DFT results

Compound  Symmetry  System  lab value  Theory  Remark  Result
LaPbAlTiO6  P42/mmc  -2% biaxial strain parallel to (001)  -  HSE  -  theoretical minimum direct band gap 3.506 eV
ordered W0.75Mo0.25  P2/m  -  -  GGA-PBE  -  V/N 16.0 Å³/atom
CsGeI3  P21/m  -  CsGeI3 (R3m): band gap = 1.6 eV  GGA-PBEsol  -  theoretical minimum direct band gap 2.213 eV
Ca2MnCoO6  P4/mmm  -  -  GGA-PBEsol  -  total magnetic moment per atom 0.50 μB per atom
Na3SI  R3  using the Ag3SI cell parameters  -  HSE06@PBE  -  theoretical minimum direct band gap 4.020 eV
In3V3N8  Pm  +3.6% biaxial strain parallel to (001)  -  PET-OMAD-S (machine-learned potential)  -  V/N 14.8 Å³/atom
rhombohedral perovskite potassium metaniobate  -  [11-20] axis strained uniaxially by -2.4%  unstrained KNbO3 (R3m): highest zone-centre phonon = 600 cm⁻¹ (A1(TO) frequency)  GGA-PBE  without LO-TO splitting  highest phonon wavenumber at q = 0 (without LO–TO splitting) 636 cm^-1
Nb2CB  R-3m  -  -  SevenNet-l3i5 (machine-learned potential)  -  wavenumber of the lowest-lying optical phonon at the Brillouin zone centre (negative if imaginary) 187.0 cm^-1
rhenium ditelluride  P-3m1  -  -  GGA-PBE  doubtful: it includes the strain energy of another functional's geometry  heat of formation 0.38 eV atom⁻¹
V2CO2  -  nanosheet  -  RPBE  -  mean density of states in a window of roughly ±0.2 eV centred on EF 0.672 states/eV per atom; electron spin polarization in an energy window around EF 56.32 %; max. atomic spin moment ms 0.831 μB
BaSrHfSnO6  Pmmm  -1.6% uniaxial strain along [010]  -  GGA-PBE  -  electron effective mass 0.35 m0
OsRuAl4  C2/m  shear strain of +2.4% between the [010] and [100] directions  -  PET-MAD-S 1.6 (machine-learned potential)  -  wavenumber of the lowest-lying optical phonon at the Brillouin zone centre (negative if imaginary) 126.2 cm^-1
GaScO3  P3m1  -  -  MACE-MPA-0 (machine-learned potential)  -  V/N 11.7 Å³/atom
ordered In0.5Ga0.5S  P63mc  -  -  r2SCAN+rVV10  -  heat of formation -0.76 eV atom⁻¹
Cs2CdSe2O6  R-3m  +1.5% biaxial strain in the (10-10) plane  unstrained Cs2CdSe2O6 (R-3m): volume = 18.52 Å³/atom (298 K, diffraction)  LDA  -  V/N 17.8 Å³/atom
MnFe2Ni9  P-3m1  +1.5% biaxial strain parallel to (0001)  -  SevenNet-0 (machine-learned potential)  -  energy difference ΔE with respect to the unstrained lattice 4.704 meV atom⁻¹; direction-averaged in-plane stress σip (positive for tension) 4.348 GPa
TaNbRu2Co2  Imm2  [010] axis strained uniaxially by -1.5%  -  r²SCAN  -  V/N 13.8 Å³/atom
YScGa2O6  P-3m1  -  -  r²SCAN  -  directional harmonic mean hole mass ⟨1/mh*⟩⁻¹ 1.191 m0
TiCl4  P2/c  -  TiCl4 (P21/c): density = 2.06 g/cm³ (solid state)  r2SCAN+D3(BJ)  -  crystal density 2.573 g cm⁻³; average nearest-neighbor distance 2.253 Å; lattice parameter along the a axis 6.093 Å; b 7.150 Å; lattice parameter c 5.921 Å; angle between the a and c axes of the conventional cell 108.4 deg
CdSiMoO6  P312  -  -  GW (G0W0 from PBE)  -  theoretical minimum direct band gap 3.575 eV
SnO2  I41/amd  on the lattice of TiO2  -  LDA  -  wavenumber of the lowest-lying optical phonon at the Brillouin zone centre (negative if imaginary) 78.12 cm^-1
hafnium(III) nitride  P63/mmc  10 GPa  HfN (Fm-3m) at ambient pressure: band gap = 0 eV (a metal, no gap)  LAK  -  theoretical VBM–CBM gap 0.00 eV
GaSbSe2Te  -  sheet  -  HSE  doubtful  ionization potential 5.13 eV
ordered Cd0.75Hg0.25S  P-43m  using the Cd3HgSe4 cell parameters  -  PET-OMAD-S (machine-learned potential)  -  polycrystalline longitudinal elastic wave velocity vl 3.418 km/s; aggregate shear-wave velocity VS 1.962 km/s; elastic-constant Debye temperature TD 213.0 K